Task: estimate the r2SCAN result for the (101) surface of Ir2Ga [P4/mmm].
Answer: surface energy 1.92 J/m2

Task: estimate the r2SCAN+rVV10 result for rubidium zinc telluride (Rb₄ZnTe₅) [C2/c].
Answer: average volume per atom 38.6 A^3/atom

Q: What does r2SCAN give for Lu2Hf2N3 [R-3m]?
A: The B_0 is 192 GPa.

Task: estimate the HSE06 result for sodium gallium telluride (NaGaTe₂) [I4/mcm].
Answer: magnetization M 0.00 μ_B/atom

Task: estimate the r2SCAN+U+rVV10 result for TiVO₄(OH) [Cc].
Answer: theoretical density 3.06 g/cm3 and signed distance to the hull of all other phases (positive above) 19 meV/atom

Q: What does r2SCAN+rVV10 give for strontium thorium ruthenium sulfide (SrTh₁₃RuS₁₃) [P4/mmm]?
A: The shear modulus is 41 GPa and the Young modulus is 110 GPa.

Q: What does r2SCAN+rVV10 give for the (101) surface of K4AgBiSe [Imma]?
A: The surface energy is 0.37 J/m2.

Q: What does r2SCAN give for cobalt rhodium germanide (Co₃Rh₄Ge) [I4/mmm]?
A: The shear modulus is 66 GPa and the Young modulus is 181 GPa.

Task: estimate the HSE06 result for PbPr6O4(PO4)4 [P-1] (remark: 4f levels left out).
Answer: theoretical smallest valence-to-conduction band separation at the same k-point 5.53 eV

Q: What does r2SCAN give for tantalum gallium carbide (Ta₄Ga₂C₃) [P6₃/mmc]?
A: The area-averaged γ of the equilibrium crystal shape (ECS) is 1.91 J/m2, the percentage area of the main crystallographic form in the equilibrium habit is 52 %, the flatness of the Wulff polyhedron is 1.06, the elongation of the equilibrium crystal shape is 1, the degree of sphericity of the equilibrium crystal habit is 0.88 and the 5 nm particle formation energy is -0.374 eV atom⁻¹.

Q: What does an estimate of Ce³⁺'s light (PBEsol ΔSCF and a learned potential's force constants, scaled to measurement) give for monazite-type YPO₄?
A: The estimated photon energy of 5d → 4f emission from trivalent cerium is 3.85 eV.

Q: What does r2SCAN give for thallium yttrium oxide (Tl₃YO₆) [Ia-3]?
A: The B_0 is 125 GPa.

Task: estimate the r2SCAN result for La₂Pd₃Ga₂ intermetallic [Cmcm].
Answer: magnetization M 0.00 μ_B/atom

Task: estimate the HSE06 result for ScCuSn intermetallic [P6₃mc].
Answer: theoretical density 6.55 g/cm3 and signed distance to the hull of all other phases (positive above) -116 meV/atom

Q: What does r2SCAN, for its lowest face give for tungsten iridium platinum carbide (W₈Ir₂PtC₇) [P-6m2]?
A: The specific surface energy is 1.75 J/m2 and the work function is 5.00 eV.

Q: What does r2SCAN give for calcium yttrium oxide (Ca₃YO₄) [P4/mmm]?
A: The B_0 is 128 GPa.

Task: estimate the r2SCAN+rVV10 result for As2Te2Se [R-3m].
Answer: ΔH_f -0.05 eV atom⁻¹

Task: estimate the HSE06 result for Na2AuTaO4 [C2/c].
Answer: theoretical smallest valence-to-conduction band separation at the same k-point 3.18 eV, theoretical band gap in the presence of spin-orbit coupling 2.90 eV, theoretical density 7.57 g/cm3 and signed distance to the hull of all other phases (positive above) 52 meV/atom

Task: estimate the r2SCAN result for the (-111) surface of Li6TlSn8Br24 [P-1].
Answer: surface energy 0.12 J/m2

Q: What does r2SCAN+rVV10 give for In₄Ga₄(TeO₆)₃(AsO₄)₂ [R-3]?
A: The shear modulus is 75 GPa and the Young modulus is 187 GPa.

Q: What does r2SCAN give for calcium copper tantalum oxide (Ca₂Cu₃TaO₆) [C2/m]?
A: The ΔH_f is -2.25 eV atom⁻¹.

Task: estimate the band alignment in G0W0 (on r2SCAN's bands) result for PbCdTeO₆(0001) surface [P312].
Answer: ionization energy (G0W0) 8.92 eV and EA (G0W0, most stable surface) 6.48 eV

Task: estimate the r2SCAN result for Sc2Ti19Al39 [Pmmm].
Answer: B_0 113 GPa

Task: estimate the r2SCAN result for Zr₂CBi₂ [P-3m1].
Answer: average volume per atom 23.2 A^3/atom

Q: What does r2SCAN give for IrBe intermetallic [Pm-3m]?
A: The ΔH_f is -0.58 eV atom⁻¹.

Q: What does r2SCAN give for Zr6PtCd [Pm-3]?
A: The shear modulus is 35 GPa and the Young modulus is 96 GPa.

Q: What does RPA, on RPBE's structures give for a (11-21)-oriented surface of Ta₄Rh₃ intermetallic [P6/mmm]?
A: The RPA adsorption energy of H is -0.92 eV.

Q: What does r2SCAN give for ordered Cd₀.₉₃₇₅Zn₀.₀₆₂₅SeS [R3]?
A: The ΔH_f is -0.46 eV atom⁻¹.

Task: estimate the r2SCAN+D4 result for Te₆S₃O₂₀ [Pmn2₁].
Answer: theoretical density 4.59 g/cm3 and signed distance to the hull of all other phases (positive above) 32 meV/atom

Task: estimate the r2SCAN result for a (010)-oriented surface of molybdenum phosphide (MoP₂) [Cmc2₁] (slab: large).
Answer: ΔE_H* (r2SCAN) -0.12 eV, ΔE_S* (r2SCAN) 0.06 eV and r2SCAN-calculated ΔΔE_ads(H − S) -0.19 eV

Q: What does r2SCAN give for rock-salt ScS(100) surface [Fm-3m]?
A: The work function φ is 2.73 eV.

Q: What does DD-r2SCANH give for lithium aluminum phosphide (Li₃AlP₂) [Cmce]?
A: The theoretical electronic band gap is 2.61 eV.
Experiment gives it a band gap of 2.45 eV (powder, UV-Vis reflectance).